{"formula": "Hf₂Zn₃", "sg": "Cmcm", "case": "(130)-oriented surface", "xc": "DFT (r2SCAN)", "specific surface energy [J m⁻²]": 1.9}
{"formula": "CuRhSnS₄", "sg": "P4₁22", "xc": "DFT (r2SCAN)", "total magnetic moment per atom [μ_B/atom]": 0.0}
{"formula": "Mg₄CdTe₅", "sg": "P3m1", "xc": "DFT (r2SCAN)", "r2SCAN Boltzmann-transport lattice thermal conductivity κ_l along the best-conducting direction at 300 K [W/m-K]": 7.73}
{"formula": "NiMn₂Ti₃(PO₄)₆", "sg": "R3", "xc": "r²SCAN+U", "mean atomic volume [A^3/atom]": 12}
{"formula": "Ba₄Nb₂O₉", "sg": "P6₃/m", "xc": "r²SCANh", "mean atomic volume [A^3/atom]": 18}
{"formula": "rhombohedral Bi", "sg": "R-3m", "xc": "r²SCAN+rVV10, quasi-harmonic to first order", "mean linear CTE (300–1000 K, r2SCAN) [×10⁻⁶ K⁻¹]": 12.4, "thermal pressure coefficient αK_T at 300 K calculated with r²SCAN [MPa/K]": 1.14, "r2SCAN Grüneisen parameter γ at 300 K": 0.98, "α_V/3 at 300 K (r2SCAN) [×10⁻⁶ K⁻¹]": 12.4, "expt.": "Grüneisen parameter = 1 (single crystal, 283 K, from measured thermal expansion), linear thermal expansion coefficient = 13.4 10⁻⁶/K (α-As type)"}
{"formula": "AgZn₂GaS₄", "sg": "I-42m", "xc": "MPB, on r²SCAN with the gap of HSE06", "minimum wavelength for anomalous GVD in a waveguide [nm]": 734}
{"formula": "SrAl2O4", "sg": "P21", "xc": "DD-r²SCANH with spin-orbit coupling", "calculated band gap E_g [eV]": 8.0, "expt.": "optical gap = 6.5 eV (onset of fundamental absorption in VUV spectra)"}
{"formula": "ScCoAl", "sg": "Amm2", "xc": "r²SCAN, with independent particles", "film extinction coefficient at 365 nm": 2.44, "film n at 365 nm": 1.96}
{"formula": "SmInS₃", "sg": "Pmc2₁", "xc": "DFT (r2SCAN)", "G [GPa]": 32, "E-modulus [GPa]": 83}
{"formula": "Ti₂MoPd", "sg": "P4/mmm", "xc": "r²SCAN, from the optical spectrum", "plasma frequency ω_p of the free electrons [eV]": 4.33}
{"formula": "K₂HgSnSe₄", "sg": "I-42m", "xc": "DFT (r2SCAN)", "calculated band gap E_g [eV]": 2.0, "expt.": "K2HgSnSe4 (tetragonal): band gap = 2.01 eV"}
{"formula": "CaGaTi(PO₄)₃", "sg": "R3c", "xc": "r²SCAN+U", "r2SCAN+U BTE 4ph share of heat-carrying phonon scattering at T = 300 K [%]": 35.5}
{"formula": "Y₃O₄Cl", "sg": "Cmcm", "xc": "hybrid DFT (HSE06)", "phonon mean free path at 50% cumulative lattice thermal conductivity at 300 K (BTE, HSE06) [nm]": 5.7, "Tr(κ_L)/3 of the isotope-pure crystal at 300 K from the phonon Boltzmann equation with HSE06 [W/m-K]": 3.91, "proportion of heat-carrying phonon scattering due to 4-phonon interactions at 300 K (Peierls-Boltzmann equation, HSE06 hybrid functional) [%]": 15.4}
{"formula": "SnV₃O₉", "sg": "P-1", "xc": "r²SCAN+U", "bulk modulus B_0 [GPa]": 39}
{"formula": "CaBi₄O₉", "sg": "P2/c", "xc": "DFT (r2SCAN)", "bulk modulus B_0 [GPa]": 82}